First-principles data

[HSEsol] platinum sulfide (PtS2) [P-3m1], 2D sheet, thickness of 3 layers: theoretical band gap = 1.02 eV; vs experimental value: PtS2 (1T layered, P-3m1): band gap 1.03 eV (few layers, film, 3.8 nm, 77 K, STS)
[LDA] Mo2Se3Te, 2D sheet: energy of formation = -0.57 eV/atom
[PBE] InGaAlAs3 [Imm2], (010) surface, 8.3 Å film: ionization energy = 5.00 eV
[PBE+D4] Au3AgAs4O12 [C2] (remark: doubtful): hole mass (harmonic mean over directions) = 4.693 m_e
[PBE] ruthenium palladium silicide (RuPdSi4) [R-3m]: lattice constant a = 4.035 Å, lattice constant c = 20.04 Å, density = 5.640 g/cm³, mean distance to the nearest neighbour = 2.452 Å, shortest distance between two atoms = 2.431 Å
[PET-OMat-S+D3(BJ) (machine-learned potential)] Cd2HgSTe2 [P3m1], substitutional Bi impurity at the Te site (next to 1 Cd and 3 Hg), 1 in every 8 substituted: substitution energy = 1.21 eV
[optB88-vdW] MnP-type CrP [Pnma], (100) surface, 7.9 Å film (remark: doubtful): work function = 5.01 eV
[PBE+D3(BJ)] SbOBr [P4/nmm], 2D sheet, thickness of 2 layers: ionization energy = 6.61 eV
[HSE06@PBE] barium tin sulfide (BaSnS2), (010)-oriented film, thickness t ≈ 12 Å: theoretical band gap = 2.43 eV
[HSE03] Sn3S3TeSe2, sheet (remark: doubtful): ionization energy = 6.49 eV
[PBE] WSeS [C2/m], 2D sheet, thickness of 3 layers: ionization energy = 4.98 eV
[PBE] HfZr2CN2 [Cmcm]: theoretical band gap = 0.00 eV